Calculated properties

Task: estimate the vdW-DF2 result for hafnium zirconium molybdenum oxide (HfZrMo4O16) (C2) (-1% isotropic strain within the (001) plane).
Answer: hole mass (harmonic mean over directions) 2.115 m_e

Q: What does DFT (r2SCAN) give for ruthenium cobalt nickel silicide (RuCoNi2Si8) (R-3m) (at 3 GPa)?
A: The volume is 13.0 Å³ per atom.

Q: What does DFT-PBEsol give for cesium hexafluoroosmate(V) (CsOsF6) (R-3m) (under uniaxial strain of +1% in the [1-100] direction) (remark: doubtful)?
A: The electron effective mass is 4.98 electron masses.

Task: estimate the PBE+U result for potassium sodium iron fluoride (K4Na5Fe3F18) (P-3m1).
Answer: largest spin moment on one atom 4.430 μB

Q: What does DFT-PBEsol give for barium scandium oxide (Ba2Sc2O5) (C2/m)?
A: The formation energy is -3.22 eV per atom.

Task: estimate the HISS result for lanthanum manganese germanide (LaMnGe) (Pmmn) (90° spin spiral).
Answer: magnetic moment 0.00 μB per atom

Task: estimate the hybrid DFT (HSE06) result for Mg3Zn3Se4Te2 (P3m1) (on the lattice of Mg3Cd3Se4Te2).
Answer: electron effective mass 0.15 electron masses

Task: estimate the hybrid DFT (HSE06) result for intermetallic Hf2MoCd (P4/mmm).
Answer: theoretical band gap 0.00 eV

Q: What does DFT (LDA) give for C10H4N2S2 (P-1) (at 4 GPa)?
A: The volume is 9.7 Å³ per atom.
Experiment gives C10H4N2S2 (P-1) at ambient pressure a volume of 12.78 Å³/atom (173 K, diffraction).

Task: estimate the DFT (r2SCAN) result for molybdenum cobalt silicide (MoCo5Si4) (P4/mmm) (remark: doubtful; without LO-TO splitting).
Answer: highest zone-center phonon 452 cm⁻¹

Task: estimate the DFT (r2SCAN) result for silver iron phosphide (AgFeP) (P4/nmm) (at 1.5 GPa).
Answer: lattice constant a 3.730 Å, lattice constant c 5.891 Å, density 7.889 g/cm³, mean distance to the nearest neighbour 2.299 Å and mean distance from the Ag site to its 18 nearest neighbours 3.102 Å

Task: estimate the OFR2 result for S3Se5Ti3Zr (Cm) (at 4 GPa) (remark: doubtful: the average over energy may be far from the value at the Fermi level itself, and can even change the other way).
Answer: density of states within about 0.4 eV of the Fermi level 0.277 states/eV per atom

Q: What does DFT (r2SCAN) give for intermetallic Ni5Ag4 (I4/m)?
A: The magnetic moment is 0.34 μB per atom.

Task: estimate the hybrid DFT (HSE06) result for Ba3Mg4Zn2Sb6 (P31m) (-0.8% uniaxial strain along [11-20]).
Answer: volume 31.2 Å³ per atom

Task: estimate the AM05 result for sodium bismuth iron oxide (Na2BiFeO4) (P2/m).
Answer: largest spin moment on one atom 3.795 μB

Q: What does TM give for Hg3MgS2Se2 (Cmm2)?
A: The onset of strong absorption (10 per μm) is 1.978 eV, the reflectance at 589 nm is 29.07 %, the refractive index at 589 nm is 3.227, the extinction coefficient at 589 nm is 0.575, the refractive index at 193 nm is 2.129 and the extinction coefficient at 193 nm is 1.530.

Task: estimate the PBEsol+DMFT result for TaRh3B (Pm-3m).
Answer: theoretical band gap 0.00 eV

Task: estimate the PET-OMat-S (machine-learned potential) result for hafnium molybdenum silicide (Hf2MoSi2) (C2/m) (remark: without LO-TO splitting).
Answer: highest zone-center phonon 501 cm⁻¹

Task: estimate the DFT (r2SCAN) result for Bi4La5Sb (I4/m).
Answer: formation energy -1.37 eV per atom

Task: estimate the PET-MAD-S 1.6 (machine-learned potential) result for a sheet of MgCl2 (+1% biaxial strain in its plane).
Answer: lowest optical phonon at the zone centre (negative if imaginary) 152.9 cm⁻¹

Task: estimate the DFT-PBEsol result for LiAg2Cl3 (Cmmm) (remark: doubtful: it relaxed to a cell whose proportions differ from the given one's by over 8%).
Answer: electron effective mass 0.29 electron masses

Q: What does PET-OMat-S (machine-learned potential) give for cadmium tungsten vanadium nitride (Cd2WVN4) (P-6m2) (remark: without LO-TO splitting)?
A: The highest zone-center phonon is 642 cm⁻¹.

Q: What does DFT-PBEsol give for ScHfIrCo (F-43m) (+2% biaxial strain in the (110) plane)?
A: The magnetic moment is 0.21 μB per atom.

Q: What does SevenNet-l3i5 (machine-learned potential) give for intermetallic FeCo8 (I4/mmm) (under uniaxial strain of -2% in the [110] direction)?
A: The energy relative to the unstrained cell is 1.253 meV/atom and the uniaxial stress, positive in tension is -1.727 GPa.